Simulation summary

tetragonal NaCuC2 (P4/mmm), -0.5% uniaxial strain along [100] | DFT-PBEsol | theoretical electronic band gap: 0.87 eV
CsBaSbBr6 (P312) | DSH | theoretical electronic band gap: 5.28 eV
CdZn3S3Te (P3m1) | GLLB-SC | theoretical electronic band gap: 0.77 eV
monoclinic Li2PbI4 (C2/m) | AM05 | theoretical electronic band gap: 2.60 eV
tetragonal MgCaTe2 (P4/mmm) | mTASK | theoretical electronic band gap: 2.25 eV
TiRu2RhAl2 (Cmmm), +2.4% uniaxial strain along [010] | TM | theoretical electronic band gap: 0.00 eV
tetragonal Pb2CuO2F2 (I4/mmm), on the lattice of Ba2CuO2F2 | vdW-DF2 | theoretical electronic band gap: 0.00 eV
cubic TiIrBi (F-43m), at 2 GPa | TASK | theoretical electronic band gap: 1.20 eV
InSb-IV (Cmcm) | DFT-r2SCAN | theoretical electronic band gap: 0.00 eV [experiment: InSb (zincblende, F-43m): band gap = 0.17 eV (300 K)]
rhombohedral Cd2Hg5Te7 (R3m), on the lattice of Mg2Hg5Te7 | DFT-HSE06 | theoretical electronic band gap: 0.23 eV
Cu2HgSiS4 (Pc) | HSE12s | theoretical electronic band gap: 2.23 eV
trigonal Hf2TiSiC4 (P3m1), at 8 GPa | DFT-HSE06 | theoretical electronic band gap: 1.54 eV
trigonal SiSn (P3m1) | DFT-HSE06 | theoretical electronic band gap: 0.00 eV
NbIrSn (F-43m), -0.8% biaxial strain in the (001) plane | WC | theoretical electronic band gap: 0.59 eV
monoclinic Cu2NiSiO4 (P2/m) | DFT-HSE06 | theoretical electronic band gap: 3.00 eV
cubic HgTe (F-43m) | rVV10 | theoretical electronic band gap: 0.00 eV [experiment: band gap = 0.0 eV (300 K)]
trigonal Nb4V2CN5 (P3m1) | DFT-PBEsol | theoretical electronic band gap: 0.00 eV
tetragonal LaLuH4 (P4/nmm), 2 + 2 superlattice | DFT-r2SCAN | theoretical electronic band gap: 0.00 eV
hexagonal TiRhAl2 (P-6m2) | DFT-r2SCAN | theoretical electronic band gap: 0.00 eV
Cd5S4Se (Cm) | N12-SX | theoretical electronic band gap: 1.99 eV
L10 FePt (P4/mmm), at 12 GPa | DFT (LDA) | theoretical electronic band gap: 0.00 eV
trigonal SnSiC (P-3m1) | DFT-HSE06 (remark: doubtful) | theoretical electronic band gap: 0.35 eV
rhombohedral Al2S3 (R-3) | PBEsol0 | theoretical electronic band gap: 3.84 eV [experiment: Al2S3 (P61): band gap = 4.1 eV]
tetragonal NaAgMgSnS4 (I-4) | DD-r²SCANH+SOC | theoretical electronic band gap: 2.99 eV
triclinic HgHCl (P1) | HSE06+D3(BJ) | theoretical electronic band gap: 2.87 eV
monoclinic Cu2ZnSiS2Te2 (C2), +1.5% biaxial strain in the (001) plane, other dimensions held | DFT-HSE06 | theoretical electronic band gap: 1.70 eV
tetragonal CsNaCdSe2 (I-4m2), on the lattice of CsNaCdS2 | r²SCANh | theoretical electronic band gap: 2.49 eV
rock-salt InSe (Fm-3m), +1% uniaxial strain along [001] | DFT-r2SCAN | theoretical electronic band gap: 0.00 eV [experiment: unstrained InSe (phase not stated): band gap = 1.3 eV (300 K)]
Hg3Be2Se5 (R3m) | DFT-HSE06 | theoretical electronic band gap: 0.52 eV
tetragonal AgCuIn2Se4 (I-4), at 4 GPa | PBE0-1/3 | theoretical electronic band gap: 2.25 eV [experiment: AgCuIn2Se4 (alloy, I-42d): band gap = 1.09 eV (film, 300 K, optical transmission)]
Ag2HgGeS3Te (Cm) | r²SCAN0 (remark: doubtful) | theoretical electronic band gap: 1.75 eV
cubic TaMnCoAl (F-43m), at 1.5 GPa | GW (G0W0@HSE06) | theoretical electronic band gap: 0.78 eV